compound  space group  case  method  result  experiment
Ta2AsP  -  (11-20) film, about 10 Å thick  PBEsol  lattice constant a 5.757 Å; lattice constant b 6.780 Å; mean distance to the nearest neighbour 2.503 Å; height between the outermost atoms 8.813 Å  -
clinocervantite (diantimony tetroxide)  -  -  PBEsol  lattice constant a 12.05 Å; lattice constant b 4.874 Å; lattice constant c 5.396 Å; density 6.671 g/cm³; mean distance to the nearest neighbour 2.008 Å; β of the conventional cell 104.9 °  a = 12.057, b = 4.835, c = 5.384 Å (single crystal, single-crystal X-ray diffraction, on the paper's own axes); SbO2 (orthorhombic, Pna21): density = 6.64 g/cm³ (298 K)
CuLi₅O₂S  P4/mmm  -  PBE  lattice constant a 3.841 Å; lattice constant c 7.730 Å  -
barium zirconate (BaZrO₃)  I4/mcm  N incorporated on the O sublattice (6-fold site), 16.7% N doping  r2SCAN  lattice constant a 5.932 Å; lattice constant c 8.628 Å; mean distance from the doped site to its 2 nearest neighbours 2.194 Å; change in volume per atom 2.020 %  -
GeSi₅  C2/m  As incorporated on the Si sublattice (site 2 of 5), substitution level 1/30  PBEsol  lattice constant a 14.31 Å; lattice constant b 3.865 Å; lattice constant c 9.213 Å; mean distance from the doped site to its 4 nearest neighbours 2.442 Å; change in volume per atom 0.179 %  -
PdPtSi₄  R3̄m  -  PBE  lattice constant a 4.368 Å; lattice constant c 17.10 Å; density 7.295 g/cm³; mean distance to the nearest neighbour 2.523 Å; shortest distance between two atoms 2.517 Å  -
PdNiSi2  P21/m  Ga substituting for Si (8-fold site), 12.5% Ga  PBE  lattice constant a 5.500 Å; lattice constant b 3.348 Å; lattice constant c 6.004 Å; mean distance from the doped site to its 8 nearest neighbours 2.583 Å; change in volume per atom 0.952 %  -
cubic Laves phase Ir₂Ca  -  Ni incorporated on the Ir sublattice, substitution level 1/16  PBEsol  lattice constant a 7.461 Å; mean distance from the doped site to its 6 nearest neighbours 2.611 Å; change in volume per atom -0.951 %  -
PtK₂C₂  P3̄m1  -  PBE  lattice constant a 5.201 Å; lattice constant c 5.240 Å; density 4.022 g/cm³; mean distance to the nearest neighbour 2.127 Å; mean distance from K to its 15 nearest neighbours 3.574 Å  a = 5.123 Å (298 K, neutron powder diffraction)
silver sulphide (Ag₂S)  P4₃2₁2  -  r2SCAN  lattice constant a 4.501 Å; lattice constant c 11.93 Å; density 6.812 g/cm³; mean distance to the nearest neighbour 2.531 Å; shortest distance between two atoms 2.531 Å  Ag2S (α, monoclinic, P21/c): density = 7.3 g/cm³
Hf₄CN₃  Cmmm  -  PBE  lattice constant a 6.457 Å; lattice constant b 9.127 Å; lattice constant c 3.228 Å; density 13.41 g/cm³; mean distance to the nearest neighbour 2.272 Å; mean distance from Hf to its 6 nearest neighbours 2.282 Å  -
C11b AlCr₂  -  -  PBE  lattice constant a 2.957 Å; lattice constant c 8.649 Å  a = 3.004, c = 8.646 Å (298 K)
GaB₂P₃  I4̄m2  Ge incorporated on the P sublattice (next to 2 B), substitution level 1/15  PBE  lattice constant a 3.386 Å; lattice constant c 15.17 Å; mean distance from the doped site to its 2 nearest neighbours 2.092 Å; change in volume per atom 0.619 %  -
Ge2Si  Imma  -  PBEsol  lattice constant a 3.958 Å; lattice constant b 3.963 Å; lattice constant c 16.77 Å  -
ordered Ge₀.₂₅Si₀.₇₅O₂  C2/m  Ga incorporated on the Si sublattice (site 2 of 2), substitution level 1/9  LDA  lattice constant a 8.500 Å; lattice constant b 5.487 Å; lattice constant c 4.249 Å; mean distance from the doped site to its 6 nearest neighbours 1.911 Å; change in volume per atom 2.278 %  -
SnHfO3  R-3  -  rev-vdW-DF2  lattice constant a 5.413 Å; lattice constant c 20.39 Å; density 6.649 g/cm³; mean distance to the nearest neighbour 2.102 Å; mean spacing of the layers 6.795 Å  -
Ge₃Sc₆Sb₆As₂Te₁₉  P31m  pair in the middle configuration  rVV10  lattice constant a 7.362 Å; lattice constant c 23.51 Å; shortest distance between the two As atoms 4.250 Å  -
ordered Ta₀.₅Nb₀.₅N  P6̄m2  -  PBE  lattice constant a 2.956 Å; lattice constant c 11.57 Å; density 11.46 g/cm³; mean distance to the nearest neighbour 2.233 Å; shortest distance between two atoms 2.231 Å  -
MoTiS₄  P6̄m2  Fe incorporated on the Mo sublattice, substitution level 1/4  rev-vdW-DF2  lattice constant a 3.240 Å; lattice constant c 11.98 Å; mean distance from the doped site to its 6 nearest neighbours 2.321 Å; change in volume per atom -1.037 %  -
ordered Ge₀.₂Si₀.₈  C2/m  -  PBEsol  lattice constant a 6.719 Å; lattice constant b 3.879 Å; lattice constant c 15.99 Å  -
ScAu2In  Fm-3m  -  r2SCAN  lattice constant a 6.745 Å; density 11.99 g/cm³; mean distance to the nearest neighbour 2.921 Å; shortest distance between two atoms 2.921 Å  a = 6.692 Å (diffraction)
tungsten dioxide (WO₂)  -  thin (110)-oriented layer, ≈10-Å-thick layer  PBEsol  lattice constant a 2.672 Å; lattice constant b 7.005 Å; mean distance to the nearest neighbour 1.941 Å; height between the outermost atoms 9.940 Å  -
zirconium nickel tin half-Heusler  -  -  PBE  lattice constant a 6.150 Å; density 7.671 g/cm³; mean distance to the nearest neighbour 2.663 Å; mean distance from Ni to its 8 nearest neighbours 2.663 Å  a = 6.115 Å (powder X-ray diffraction), density = 7.81 g/cm³ (MgAgAs type, X-ray density, X-ray powder diffraction)
fluorite-type lead(II) fluoride  -  S incorporated on the F sublattice, substitution level 1/16  PBEsol  lattice constant a 5.964 Å; mean distance from the doped site to its 4 nearest neighbours 2.697 Å; change in volume per atom 3.734 %  -